## hexagonal Mg3 Rh2 Sc3 in P-62m, hexagonal
r²SCAN results
volume: 19.8 Å³/atom

## tetragonal In2 La3 in I4/mmm, tetragonal
DFT-LDA results
volume: 29.2 Å³/atom

## rhombohedral Ba1 H1 Sb1 in R3m, rhombohedral
GGA-PBEsol results
volume: 29.0 Å³/atom

## Al3AsSb2 in P3m1, at 2 GPa
PET-OMat-S (machine-learned potential) results
volume: 27.0 Å³/atom

## tetragonal Ag4 Sb1 Sn1 in P4/mmm, tetragonal, +1.5% isotropic strain within the (110) plane
OFR2 results
volume: 20.0 Å³/atom

## trigonal Ir2 Mg1 Sn2 in P-3m1, trigonal, -0.75% isotropic strain within the (11-20) plane
OFR2 results
volume: 18.5 Å³/atom

## tetragonal Li2 Si1 Te4 Zn1 in I-42m, tetragonal
r2SCANh results
volume: 28.8 Å³/atom

## orthorhombic Bi2 Nb1 Ta1 in Pmm2, orthorhombic, -2% isotropic strain within the (010) plane
GGA-PBEsol results
remark: doubtful: it relaxed to a cell whose proportions differ from the given one's by over 8%
volume: 22.0 Å³/atom

## orthorhombic F1 Se1 Y1 in Pnma, orthorhombic
HISS results
volume: 21.9 Å³/atom
experiment: volume = 21.28 Å³/atom (diffraction)

## tetragonal Al1 Ga1 S4 Sr1 in P4/nbm, tetragonal
PET-MAD-S 1.6 (machine-learned potential) results
volume: 23.8 Å³/atom

## L21 MgNi2Sb
r²SCAN results
volume: 14.3 Å³/atom
experiment: volume = 13.84 Å³/atom (diffraction)

## tetragonal Nb1 Ta1 Ti1 in I4mm, tetragonal
HSE results
volume: 17.7 Å³/atom

## rhombohedral F6 Ni1 W1 in R-3, rhombohedral
r²SCAN results
volume: 12.7 Å³/atom

## trigonal Al2 Ga1 P3 in P3m1, trigonal
r2SCAN+D3(BJ) results
volume: 20.2 Å³/atom

## SnTe in Pnma
DFT-LDA results
volume: 30.3 Å³/atom
experiment: SnTe (Fm-3m): volume = 31.45 Å³/atom (diffraction)

## Ta6Te3S in Amm2, -2% uniaxial strain along [010]
rVV10 results
volume: 22.3 Å³/atom

## Au in R-3m
HSE results
volume: 17.6 Å³/atom
experiment: Au (Fm-3m): volume = 16.96 Å³/atom (diffraction)

## rhombohedral Al1 As4 B3 in R3m, rhombohedral, P = 10 GPa
DFT-LDA results
volume: 14.1 Å³/atom

## monoclinic S3 Se1 Sn6 Te2 in Cm, monoclinic
r²SCAN results
volume: 28.5 Å³/atom

## rhombohedral Bi1 Na1 O6 Sc2 in R3, rhombohedral, P = 16 GPa
HSE results
volume: 11.4 Å³/atom

## cubic N1 Zr4 in Pm-3m, cubic
r²SCAN results
volume: 19.0 Å³/atom

## tetragonal As1 Cu3 Te4 in I-42m, tetragonal, +2% strain applied along the [100] axis
r²SCAN results
volume: 26.6 Å³/atom

## hexagonal N1 Nb2 in P6_3/mmc, hexagonal
HSE results
volume: 13.4 Å³/atom

## trigonal Al2 P1 Sb1 in P3m1, trigonal, +2% isotropic strain within the (0001) plane
PET-OMAD-S (machine-learned potential) results
volume: 25.2 Å³/atom

## Ba2NiSbO6 in Fm-3m
TM results
volume: 12.9 Å³/atom

## hexagonal Cu1 La1 Te1 in P-6m2, hexagonal
HSE results
volume: 24.5 Å³/atom

## monoclinic Ca1 Cl4 In1 Tl1 in Cm, monoclinic
GGA-PBEsol results
volume: 29.4 Å³/atom

## orthorhombic Ba2 Cu1 P2 Pd1 in Amm2, orthorhombic
DFT-LDA results
volume: 22.6 Å³/atom

## YPt2Zn in I4/mmm
BEEF-vdW results
volume: 18.2 Å³/atom

## rhombohedral Ag1 Ga1 in R-3m, rhombohedral
HSE results
volume: 17.4 Å³/atom
experiment: Ag1 Ga1 (Pm-3m): volume = 15.94 Å³/atom (diffraction)

## trigonal Ga2 In2 P1 Sb3 in P3m1, trigonal, -0.8% strain applied along the [0001] axis
r²SCAN results
volume: 29.6 Å³/atom

## β-HgS in F-43m, cubic, +1% isotropic strain within the (001) plane
WC results
volume: 25.2 Å³/atom
experiment: unstrained HgS (F-43m): volume = 25.05 Å³/atom (diffraction)